Computed values

| compound | symmetry | system | experiment | functional | result |
|---|---|---|---|---|---|
| Hf1 Pd1 Ta1 Ti1(110) surface | P4mm | thickness t = 11.4 Å | - | WC | WF 4.17 eV |
| Al2 O5 Zr1 | Cmcm | - | - | HSE06 hybrid DFT | m_e* 1.28 m_0 |
| Ge1 V7 | Pm3̄ | point defect As_Ge, site fraction 1/4 | - | DFT (PBEsol) | substitution energy E_sub -0.41 eV |
| Co1 Mn2 Ni1(100) surface | I4̄m2 | thickness t = 3.5 Å | - | DFT (PBEsol) | magnetic moment per atom 2.58 Bohr magnetons per atom |
| Ba1 Mg2 O8 P2 | R3̄ | - | - | SevenNet-l3i5 (machine-learned potential) | bulk modulus 70 GPa |
| Au2 Ni6 Pb5 Sn7 | Pm | - | - | PET-OMat-S (machine-learned potential) | formation energy per atom -0.08 eV per atom |
| Ir13 Rh1 Ti2 | P4₂/mcm | intermediate pair | - | r2SCAN meta-GGA | shortest Rh–Rh distance 3.843 Å |
| Ag1 Al1(0001) surface | P6₃/m | thickness t = 9.4 Å | - | DFT (PBEsol) | WF 4.34 eV |
| Hg1 Te1 | P3₂21 | point defect Mg_Hg, site fraction 1/12 | - | r2SCAN meta-GGA | lattice parameter a 4.611 Å; unit-cell edge length c 10.44 Å; average nearest-neighbor distance at the 2-coordinate dopant site 2.797 Å; per-atom volume change ΔV/V_0 -0.977 % |
| Al2 La3 O9 Ti1 | Cmmm | - | - | BEEF-vdW | electronic density of states near the Fermi level (within about 0.4 eV) 0.449 states/eV per atom; DOS spin polarization near E_F 21.15 %; largest local magnetic moment (spin contribution) 0.658 Bohr magnetons |
| Au2 Hf1 Pd1(001) surface | Pmmn | thickness t = 5.0 Å | - | r2SCAN meta-GGA | avg. NN distance r_NN 2.765 Å; z_max − z_min of the slab's atomic positions 3.204 Å; shortest interatomic distance 2.736 Å |
| MgTiPtPd | F-43m | neutral Pt-on-Pd antisite, 32-atom cell | - | r2SCAN meta-GGA | mean outward displacement of first-shell atoms from the defect site -0.004 Å; maximum change in position of a host atom 0.017 Å |
| Al2 Ga1 N7 Sc4 | Cm | neutral point defect V_N (site 3 of 7), periodic cell with 28 atoms | - | HSE06 hybrid DFT | calculated widest band gap in the vicinity of the Fermi level 0.556 eV; calculated E_LUMO − E_HOMO 0.000 eV |
| CaLaAl2Si2 | P-3m1 | neutral Ca interstitial, 24-atom cell | - | DFT-LDA | electronic density of states near the Fermi level (within about 0.4 eV) 0.414 states/eV per atom |
| N1 Sc2 | R3̄m | neutral point defect V_N (site 2 of 2), periodic cell with 24 atoms | - | HSE06 hybrid DFT | electronic density of states near the Fermi level (within about 0.4 eV) 0.663 states/eV per atom |
| Ba2Ag2CoO2Se2 | I4/mmm | (100) surface, 6.0 Å film | - | HSE06 hybrid DFT | magnetic moment per atom 0.33 Bohr magnetons per atom |
| W3MoSi8 | Cmmm | As substituting for Si (next to 1 Mo, 5 Si and 4 W), 1 in 16 | - | DFT (PBEsol) | electronic density of states near the Fermi level (within about 0.4 eV) 0.172 states/eV per atom |
| Bi2 S9 Si3 | P6₃/m | - | - | r2SCAN meta-GGA | average volume per atom 26.7 Å^3/atom |
| Mg2 O4 Si1 | P3̄m1 | - | Mg2 O4 Si1 (Pnma): volume 10.36 Å³/atom (295 K, diffraction) | r2SCAN meta-GGA | average volume per atom 10.4 Å^3/atom |
| NiAu2Zn3 | P4/mmm | - | - | PET-OMat-S (machine-learned potential) | modulus of rigidity (Hill average) 24.85 GPa; Hill Young's modulus E_H 69.73 GPa; c11 132.8 GPa; c12 114.0 GPa; c13 113.8 GPa; c33 129.3 GPa |
| Mo1 Re1 S3 Se1 | P2/m | two-dimensional (2D) nanosheet, number of layers: 1 | - | r2SCAN meta-GGA | electronic density of states near the Fermi level (within about 0.2 eV) 0.501 states/eV per atom |
| Hf3 N7 Ti4 | R3̄m | point defect C_N (site 1 of 4), C doping level: 4.76% | - | optPBE-vdW | electronic density of states near the Fermi level (within about 0.4 eV) 0.369 states/eV per atom |
| CrBO4 | I-4 | neutral Cr vacancy, 30-atom cell | - | DFT (PBEsol) | calculated widest band gap in the vicinity of the Fermi level 1.375 eV; calculated E_LUMO − E_HOMO 0.000 eV |
| Rb2LiCdF6 | Fm-3m | K substituting for Li, 1 in 4 | - | DFT (PBEsol) | electronic density of states near the Fermi level (within about 0.4 eV) 0.607 states/eV per atom |